1. tetragonal lead metastannate (P4mm, tetragonal): r2SCAN+rVV10 mean atomic volume 13.6 Å3/atom [measured: PbSnO3 (Fd-3m): volume = 15.39 Å³/atom (diffraction)]
2. monoclinic ordered Mg₀.₂₅Zn₀.₇₅O (Pm, monoclinic): rigid-ion Morse (force field) mean atomic volume 11.7 Å3/atom
3. rhombohedral In₄Al₄P₄Sb₃As (R3m, rhombohedral), -1% (0001) biaxial strain: PBE mean atomic volume 26.9 Å3/atom
4. rhombohedral boron subphosphide (R-3m, rhombohedral), +2% (10-10) biaxial strain: PBEsol mean atomic volume 9.0 Å3/atom
5. orthorhombic In₂Al₂As₃P (Fmm2, orthorhombic): r2SCAN mean atomic volume 24.8 Å3/atom
6. C15 CaPd₂: PBE mean atomic volume 19.3 Å3/atom
7. cubic RuSi₂ (ruthenium silicide) (Fm-3m, cubic): PBE mean atomic volume 15.3 Å3/atom
8. orthorhombic SrZrGaSb (strontium zirconium gallium antimonide) (Amm2, orthorhombic), -1% [100] uniaxial strain: PBE mean atomic volume 27.6 Å3/atom
9. trigonal ZnMgGa₂Ge₂ (zinc magnesium gallium germanide) (P3m1, trigonal): PBEsol mean atomic volume 18.6 Å3/atom
10. GeSi3O8 (C2), at 8 GPa: PBEsol mean atomic volume 11.2 Å3/atom
11. orthorhombic Er-Ni-Al compound ErNiAl₄ (Cmcm, orthorhombic): PBE mean atomic volume 17.1 Å3/atom
12. ZnTiO3 (Pm-3m), at 8 GPa: BLYP mean atomic volume 11.1 Å3/atom